Within DFT (r2SCAN), Lu1 Sc3 Sn3 (R3c) is found to have a volume of 25 Å³ per atom. LiGa2Al2 (I4/mmm) was studied in DFT-PBEsol, where its formation energy equals -0.1 eV per atom. Within hybrid DFT (HSE06), Mg1 O4 Te1 (Cmmm) is found to have a calculated least direct gap of 2.77 eV. CdZnSi2As4 (I-4) was studied in DD-RSH-CAM with spin-orbit coupling, where its calculated band gap equals 1.8 eV. Ac1 Sr1 Tl2 (Amm2) was studied in DFT (r2SCAN), where its net magnetic moment equals 0.0 μB per atom. Within rev-vdW-DF2, In1 P1 Pb1 Se1 (P3m1) is found to have a density of 6.35 g/cm³. Within DFT (r2SCAN), rubidium fluorosulfite (Cm) is found to have a density of 3.12 g/cm³, an energy above competing phases of 77 meV/atom and a cohesive energy of 3.94 eV/atom. Within hybrid DFT (HSE06), Na2 Pt1 Se2 (Cmc21) is found to have a formation energy of -1.0 eV per atom. Within r2SCAN+rVV10, Cl2 F2 Hf1 (P2/c) (remark: without LO-TO splitting) is found to have a highest zone-center phonon frequency of 518 cm⁻¹. D03 tricopper antimonide was studied in DFT (r2SCAN), where its spin polarisation of the current, negative for the minority spin equals 0.0 %, its lowest plasma frequency of any direction equals 4.81 eV, its highest plasma frequency of any direction equals 4.81 eV, its resistivity times mean free path equals 16.6 10⁻¹⁶ Ω m², its resistivity times mean free path, along the best axis equals 16.6 10⁻¹⁶ Ω m² and its resistivity times mean free path, along the worst axis equals 16.6 10⁻¹⁶ Ω m². Within DFT (r2SCAN), Ba1 P1 Sb1 Zn1 (Imm2) is found to have a volume of 26 Å³ per atom. Within DFT-PBEsol, YGaI (P-3m1) is found to have a logarithmic mean energy of the phonons that couple of 13.7 meV and a product of λ and the phonons' mean square energy of 55 meV². Within r2SCAN+rVV10, Bi1 Cl1 I2 (C2/m) is found to have a formation energy of -0.7 eV per atom. Within DFT-PBE, Al1 B2 Li5 (P3m1) is found to have a density of 1.14 g/cm³, an energy above competing phases of 52 meV/atom, a cohesive energy of 3.09 eV/atom and a states at Fermi level of 0.32 per eV per atom. La4 Th1 (I4/m) was studied in anisotropic Eliashberg theory in PBEsol, where its superconducting temperature by anisotropic Eliashberg theory equals 10.7 K. In experiments on SnI2 (C2/m), the band gap is 2.4 eV. Within GW (G0W0@r2SCAN), SnI2 (Pmmn) (start: r²SCAN) is found to have a calculated band gap of 2.2 eV. Ba1 Cl4 K2 (I4/mmm) was studied in hybrid DFT (HSE06), where its calculated least direct gap equals 6.56 eV. Ca2 H6 Ni1 (Fm-3m) was studied in DFT (r2SCAN), where its formation energy equals -0.5 eV per atom. Ti2Be2InC2 (R-3m) was studied in DFT (r2SCAN), where its net magnetic moment equals 0.0 μB per atom. MgAl2Ge2 (P-3m1) was studied in DFT (r2SCAN), where its formation energy equals -0.1 eV per atom. B2 C6 La1 (Pmmm) was studied in DFT (r2SCAN), where its density equals 3.78 g/cm³, its cohesive energy equals 7.05 eV/atom and its states at Fermi level equals 0.207 per eV per atom. InSeBr (R3m) was studied in DFT (r2SCAN), where its mean electron effective mass equals 0.43 electron masses. As measured, PbV2O6 (Pnma) has a band gap of 2.6 eV. PbV2O6 (C2/m) was studied in hybrid DFT (HSE06), where its calculated least direct gap equals 2.79 eV. Within hybrid DFT (HSE06), Ba1 K1 Sb1 (P-62m) is found to have a calculated band gap of 0.9 eV.